With MS-PBEl, we obtain for Al3As2Sb [#6] a theoretical widest gap near the Fermi level of 1.222 eV and a theoretical gap between filled and empty levels of 1.222 eV.
With EV93, we obtain for zirconium at the titanium position (ZrTi) (site 1 of 2) in Cu2Ti3O8 [#12] (sublattice concentration 1/6) (remark: not the ground state; doubtful) a theoretical widest gap near the Fermi level of 0.659 eV.
With HISS, we obtain for a two-dimensional (2D) nanosheet of CuAsO2 a theoretical widest gap near the Fermi level of 3.890 eV and a theoretical gap between filled and empty levels of 3.890 eV.
Calculations on GeSi5C5Sn [P2] with HSE06 yield a theoretical widest gap near the Fermi level of 0.770 eV and a theoretical gap between filled and empty levels of 0.770 eV.
Calculations on bismuth at the cadmium position (BiCd) (next to 4 Se) in ordered Mg0.2Cd0.8S0.6Se0.4 [#8] (sublattice concentration 1/12) with B3PW91 yield a theoretical widest gap near the Fermi level of 1.059 eV, a theoretical gap between filled and empty levels of 0.917 eV, a net spin moment of the cell of 1 μB and a largest spin moment on one atom of 0.347 μB.
Calculations on O substituting for N (site 8 of 8) in ScIn3Ga4N8 [Pm] (1 in 16) with LDA yield a theoretical widest gap near the Fermi level of 0.499 eV and a theoretical gap between filled and empty levels of 0.000 eV.
Calculations on phosphorus at the tellurium position (PTe) (4-fold site) in Nb3Sb2Te5 [#217] (sublattice concentration 1/20) with HSE06 yield a theoretical widest gap near the Fermi level of 1.128 eV and a theoretical gap between filled and empty levels of 0.000 eV.
Calculations on the neutral mercury vacancy (VHg) (site 3 of 7) in ordered Cd0.125Hg0.875S0.5Se0.5 [#6] (32-atom supercell) with HSE06 yield a theoretical widest gap near the Fermi level of 0.473 eV and a theoretical gap between filled and empty levels of 0.000 eV.
With HISS, we obtain for a neutral B-on-Se antisite (site 3 of 4) in K2B2Se7 [P-1] (44-atom cell) a theoretical widest gap near the Fermi level of 2.453 eV, a theoretical gap between filled and empty levels of 2.453 eV, a net spin moment of the cell of 1 μB and a largest spin moment on one atom of 0.273 μB.
With HSE06, we obtain for antimony at the zirconium position (SbZr) in zircon (ZrSiO4) (sublattice concentration 1/8) a theoretical widest gap near the Fermi level of 2.657 eV, a theoretical gap between filled and empty levels of 1.244 eV, a net spin moment of the cell of 1 μB and a largest spin moment on one atom of 0.282 μB. Experiment gives undoped ZrSiO4 (body-centred tetragonal, I41/amd) a band gap of 6.5 eV (approximate experimental value).
Calculations on Ca3SiO [Imma] with r²SCAN+D3(BJ)-ATM yield a theoretical widest gap near the Fermi level of 0.273 eV and a theoretical gap between filled and empty levels of 0.273 eV. Experiment gives it a band gap of 0.87 eV (powder, diffuse reflectance).
Calculations on Cu2ZnSiS4 [#31] with evGW0@r²SCAN yield a theoretical widest gap near the Fermi level of 2.307 eV and a theoretical gap between filled and empty levels of 2.307 eV. As measured, it has a band gap of 2.99 eV (wurtz-stannite, indirect, E perpendicular to c, extrapolated to 0 K).
Calculations on the neutral lead vacancy (VPb) (next to 3 S and 3 Te) in Pb3S2Te [#2] (24-atom supercell) with HSE06 yield a theoretical widest gap near the Fermi level of 1.154 eV and a theoretical gap between filled and empty levels of 0.000 eV.
With DD-RSH-CAM, we obtain for the neutral yttrium vacancy (VY) in Y2Sc2GaN5 [#166] (30-atom supercell) (remark: doubtful: the moment doesn't fit the electron count, so bands are partly filled on this k-mesh) a theoretical widest gap near the Fermi level of 1.465 eV, a theoretical gap between filled and empty levels of 0.000 eV, a net spin moment of the cell of 2.5 μB and a largest spin moment on one atom of 0.523 μB.
With r2SCAN, we obtain for Sr substituting for Ba in BaCu2O2 [I41/amd] (1 in 6) a theoretical widest gap near the Fermi level of 1.730 eV and a theoretical gap between filled and empty levels of 1.730 eV.
Calculations on RbSO4F [P-1] with HSE06 yield a theoretical widest gap near the Fermi level of 5.802 eV and a theoretical gap between filled and empty levels of 5.802 eV.
With revM06, we obtain for In2Ga5Sb7 [#1] a theoretical widest gap near the Fermi level of 1.910 eV and a theoretical gap between filled and empty levels of 1.910 eV.
With PBEsol, we obtain for Sc3In2Al3N8 [P3m1] a theoretical widest gap near the Fermi level of 1.306 eV and a theoretical gap between filled and empty levels of 1.306 eV.
With M08-HX, we obtain for V substituting for Si (site 2 of 2) in coesite (SiO2) [C2/c] (1 in 8) a theoretical widest gap near the Fermi level of 7.559 eV, a theoretical gap between filled and empty levels of 7.559 eV, a net spin moment of the cell of 1 μB and a largest spin moment on one atom of 0.942 μB. Experiment gives undoped SiO2 (phase not stated) a band gap of 9.0 eV (300 K).
With r2SCAN, we obtain for antimony at the magnesium position (SbMg) in MgLaNO [#29] (sublattice concentration 1/8) a theoretical widest gap near the Fermi level of 1.288 eV and a theoretical gap between filled and empty levels of 0.318 eV.
With HSE06, we obtain for Ta2Ru3Si2 [#160] a theoretical widest gap near the Fermi level of 0.879 eV and a theoretical gap between filled and empty levels of 0.879 eV.
Calculations on ordered ZrBr1.5Cl1.5 [#189] with r²SCAN+D3(BJ) yield a theoretical widest gap near the Fermi level of 1.509 eV and a theoretical gap between filled and empty levels of 0.423 eV.
With r2SCAN, we obtain for titanium at the lanthanum position (TiLa) in La2Sn2O7 [#227] (sublattice concentration 1/8) a theoretical widest gap near the Fermi level of 2.927 eV and a theoretical gap between filled and empty levels of 0.546 eV. When undoped La2Sn2O7 (pyrochlore, Fd-3m) is measured, the band gap is 4.5 eV.
With HISS, we obtain for B substituting for Cu in wurtz-stannite MgCu2SiS4 (1 in 8) a theoretical widest gap near the Fermi level of 2.919 eV and a theoretical gap between filled and empty levels of 2.919 eV. In the lab, undoped MgCu2SiS4 (orthorhombic, Pmn21) shows a band gap of 3.2 eV.
Calculations on ordered In0.8Al0.2P0.2As0.8 [#119] with EV93 yield a theoretical widest gap near the Fermi level of 0.776 eV and a theoretical gap between filled and empty levels of 0.776 eV.
With HSE06, we obtain for Cd5ZnS6 [#6] a theoretical widest gap near the Fermi level of 2.191 eV and a theoretical gap between filled and empty levels of 2.191 eV.
With DD-RSH-CAM, we obtain for Na2NiGaF7 [Imma] (remark: not the ground state) a theoretical widest gap near the Fermi level of 10.48 eV, a theoretical gap between filled and empty levels of 10.48 eV and a largest spin moment on one atom of 1.879 μB.
Calculations on Ba4GaTaO8 [#65] with HSE06 yield a theoretical widest gap near the Fermi level of 4.869 eV and a theoretical gap between filled and empty levels of 4.869 eV.
Calculations on ordered W0.5Mo0.5S0.5Te1.5 [#156] with r²SCAN0 yield a theoretical widest gap near the Fermi level of 1.165 eV and a theoretical gap between filled and empty levels of 1.165 eV.
With HSE06, we obtain for Zn3Al2Se6 [#146] a theoretical widest gap near the Fermi level of 2.840 eV and a theoretical gap between filled and empty levels of 2.840 eV.
With HSE06, we obtain for Sn4Ge2STe5 [#156] a theoretical widest gap near the Fermi level of 0.435 eV and a theoretical gap between filled and empty levels of 0.435 eV.
Calculations on Br substituting for Se (site 4 of 4) in ZrSnSe4 [Cmc21] (1 in 24) with HSE06+D3(BJ) yield a theoretical widest gap near the Fermi level of 0.859 eV and a theoretical gap between filled and empty levels of 0.000 eV.